DFT results

orthorhombic copper selenophosphate [Pmn21], (100)-plane biaxial strain: -1% by r²SCAN -> unit-cell parameter a 7.744 angstrom, cell length b 6.600 angstrom, lattice constant c 6.311 angstrom, ρ 5.533 g/cm^3, avg. NN distance r_NN 2.305 angstrom, distance from selenium to the closest atom in its first coordination shell 2.252 angstrom; vs experimental value: Cu3PSe4 (Pmn21): a = 7.685, b = 6.656, c = 6.377 Å (on the paper's own axes)
tetragonal Hf2NbTiO8 [P-42m], (001)-plane biaxial strain: -1.5% by SevenNet-0 (machine-learned potential) -> volume 10.7 Å³ per atom
MgZnO2 [P4/mmm], +3% biaxial strain in the (001) plane by GGA-PBEsol -> ΔE vs. the undeformed cell 13.39 meV per atom, average in-plane stress (σ_xx + σ_yy)/2 (tensile > 0) 7.174 GPa
monoclinic K4NiPdAs4 [C2/m] by revPBE -> theoretical VBM–CBM gap 0.37 eV
tetragonal Co2HfSi2 [I4/mmm], under biaxial strain of +1.6% in the (001) plane, other dimensions fixed by r²SCAN -> theoretical VBM–CBM gap 0.00 eV
hcp elemental silver, (0001)-plane biaxial strain: +3% by GGA-PBEsol -> lowest Γ-point phonon frequency excluding acoustic modes (imaginary reported as negative) 79.98 cm^-1
trigonal TiSSe [P3m1], at the lattice parameters of HfSSe by r2SCAN+D3(BJ) -> avg. NN distance r_NN 2.512 angstrom, average nearest-neighbor distance at the 6-coordinate Ti site 2.538 angstrom
Heusler MnPd2Sb [Fm-3m] by r²SCAN -> C12 130.3 GPa, C44 51.04 GPa, highest spin magnetic moment among all atomic sites 4.130 Bohr magnetons, Poisson's ratio (Voigt–Reuss–Hill average) 0.441; vs experimental value: ordered moment = 4.4 μB (for Mn, magnetic and neutron diffraction study)
Sn2SSe, sheet, +0.8% uniaxial strain in its plane, at right angles to a shortest lattice vector by GGA-PBE -> in-plane transverse strain -0.314 %
PbZnO2 [P4mm], +1.2% uniaxial strain along [110] by rVV10 (remark: doubtful: it includes the strain energy of another functional's geometry) -> ΔE vs. the undeformed cell -0.913 meV per atom
rhombohedral AlBSb2 [R3m] by GGA-PBEsol -> DOS near E_F (about ±0.2 eV) 0.072 states/eV per atom
cubic WCo2Al [Fm-3m], FM spin arrangement by SCAN -> net spin moment 0.73 μB/atom
delta-niobium mononitride by GGA-PBEsol (remark: doubtful: it includes the strain energy of another functional's geometry) -> formation energy -1.19 eV per atom; vs experimental value: NbN (phase not stated): formation enthalpy = -235.1 kJ/mol (298 K)
wurtzite zinc(II) selenide [P63mc] by LDA -> volume 21.7 Å³ per atom; vs experimental value: volume = 22.39 Å³/atom (diffraction)
trigonal TiSi2C3 [P3m1], (0001)-plane biaxial strain: -4.5% by GGA-PBE -> electron band mass 0.64 m₀
BN [Fmm2], +2% uniaxial strain along [010], other dimensions held by rev-vdW-DF2 -> ΔE vs. the undeformed cell 0.208 meV per atom, σ (uniaxial, tension positive) 0.634 GPa